Simulation summary

Task: estimate the LDA result for orthorhombic ordered Cd0.5Mg0.5Se0.875Te0.125 (Pmm2) (remark: doubtful: it includes the strain energy of another functional's geometry).
Answer: enthalpy of formation -0.8 eV atom⁻¹

Task: estimate the MACE-MPA-0 (machine-learned potential) result for orthorhombic In3Rh (Pnma).
Answer: incompressibility 81 GPa

Q: What does v2-sregTM give for La2YMn4Sn4 (Immm) (at 6 GPa) (remark: not the ground state)?
A: The total magnetic moment per atom is 1.4 μ_B/atom.

Q: What does SevenNet-0 (machine-learned potential) give for monoclinic Al7As3N2P2 (Cm)?
A: The Debye temperature from elastic constants is 406.8 K.

Experiment gives unstrained Ba3CoNb2O9 (P-3m1) a saturation moment per atom of 0.14 μB (powder, in a saturating field, 0.64 K, high-field VSM).
Task: estimate the AM05 result for trigonal barium cobalt niobate (Ba3CoNb2O9) (P-3m1) ([0001], [11-20] shear strain component = +6.75%).
Answer: total magnetic moment per atom 0.2 μ_B/atom

Q: What does PBEsol give for cubic AlCo2Zr (Pm-3m)?
A: The volume is 14 Å^3/atom.

Q: What does PBEsol give for tetragonal Cr4GaZn (P4/nmm) (remark: not the ground state; doubtful)?
A: The total magnetic moment per atom is 0.0 μ_B/atom.

Q: What does rSCAN give for Ti3PtSi4 (Pm) (+0.75% uniaxial strain along [001])?
A: The DOS within ~0.2 eV of EF is 0.562 states/eV per atom.

Q: What does PBEsol give for orthorhombic GePu (Pnma) (+1.5% isotropic strain within the (100) plane)?
A: The DOS within ~0.2 eV of EF is 3.046 states/eV per atom, the degree of spin polarisation around EF is 87.90 %, the largest single-site spin moment (m_max) is 5.028 μ_B, the strain energy Es is 2.949 meV/atom and the direction-averaged in-plane stress σip (positive for tension) is 1.228 GPa.

Q: What does HSE06 give for rhombohedral ordered Cd0.4Zn0.6Se0.6Te0.4 (R3m) (at 1 GPa)?
A: The calculated lowest direct band-gap energy E_dir is 0.855 eV.

Q: What does MVS give for triclinic C16H4I4N4 (P-1)?
A: The hole eff. mass (directional harmonic avg.) is 1.202 m_0.

Q: What does PBEsol give for orthorhombic Fe2NbZr2 (Immm)?
A: The volume is 16 Å^3/atom.

Experimentally, unstrained Fe0.5Ni0.5 (alloy, Fm-3m) has an ordered moment of 2.54 μB (single crystal, for Fe, 300 K, disordered, neutron scattering).
Q: What does PBEsol give for L10 FeNi (under uniaxial strain of +0.75% in the [110] direction)?
A: The DOS within ~0.2 eV of EF is 0.645 states/eV per atom, the Fermi velocity averaged over the Fermi surface is 4.573 10⁵ m/s, the degree of spin polarisation around EF is -29.23 %, the largest single-site spin moment (m_max) is 2.548 μ_B, the strain energy Es is 0.243 meV/atom and the applied uniaxial stress (σ > 0 for tension) is 1.071 GPa.

Q: What does rVV10 give for AgNCO (Cmcm)?
A: The incompressibility is 22 GPa.

Q: What does PBEsol+U give for triclinic CuMnO2 (P-1) (under uniaxial strain of -1% in the [100] direction)?
A: The calculated Eg is 1.1 eV.

Task: estimate the PBEsol result for monoclinic Ba2Mo3O8 (C2/m).
Answer: volume 15 Å^3/atom